PbSr4Te5 (space group I4/m, #87) / MACE-MPA-0 (machine-learned potential) / elastic tensor component C44: 15.40 GPa / Hill-averaged Poisson ratio: 0.246 / polycrystalline P-wave velocity: 3.495 km/s / vt (polycrystal): 2.028 km/s / Debye temperature derived from elastic moduli: 200.4 K
Li2O (space group P42/mnm), +3% biaxial strain in the (001) plane, other dimensions held / PET-OMAD-S (machine-learned potential) / strain energy Es: 7.270 meV per atom / ⟨σ∥⟩ (tension positive): 3.921 GPa
GaInSe2 (space group P3m1, #156), pressurized to 1 GPa / rVV10 (remark: without LO-TO splitting) / ω_max(Γ): 254 1/cm
Ga2AlBP4 (space group P-42m), on the lattice of Ga2AlBAs4 / GW (G₀W₀@r2SCAN) / calculated bandgap energy: 1.50 eV
Ti2Pt2PbSi (space group P-4m2) / vdW-DF-C09 / harmonic mean of the directional hole effective masses: 0.651 m_0
Zn2CaBaGe2 (space group P-3m1, #164) / HSE / frequency of the lowest Γ-point optical mode (negative values denote imaginary frequencies): 68.10 1/cm
TaMo6 (space group R-3m), +2% biaxial strain in the (0001) plane / GGA-PBEsol / density of states N(E) averaged over approximately EF ± 0.2 eV: 0.533 states/eV per atom / strain energy Es: 15.74 meV per atom / ⟨σ∥⟩ (tension positive): 7.879 GPa
Au3RbSi (space group R3m, #160) / PET-OMat-S (machine-learned potential) / formation energy per atom: -0.27 eV/atom
Ca6InGaO2 (space group Fm-3m) / SOGGA11 / density of states N(E) averaged over approximately EF ± 0.4 eV: 0.562 states/eV per atom / ω_max(Γ) of the simulation cell: 299.0 1/cm
AlHfSc (space group P4/nmm, #129) / LDA / density of states N(E) averaged over approximately EF ± 0.2 eV: 0.957 states/eV per atom
Na5H4F (space group R-3m, #166) / r²SCAN / conduction-band effective mass: 0.51 m_0
scandium niobate (ScNbO4) (space group I4_1/amd, #141), constrained to the ScVO4 lattice / r2SCAN0 / calculated minimum direct band gap: 6.394 eV [experiment: unstrained ScNbO4 (monoclinic wolframite-type, P2/c): band gap = 4.8 eV (powder, UV-vis diffuse reflectance)]
LaCuN (space group P42/mmc) / HSE (remark: doubtful: it includes the strain energy of another functional's geometry) / formation energy per atom: -0.62 eV/atom
CaZrP2O8 (space group P-3m1) / r²SCAN (remark: doubtful) / harmonic mean of the directional hole effective masses: 2.708 m_0
WMoS6 (space group P4cc, #103) / PBEsol+DMFT / calculated bandgap energy: 0.98 eV
SrGeBr (space group R-3m) / HISS / calculated minimum direct band gap: 0.408 eV / harmonic mean of the directional hole effective masses: 0.958 m_0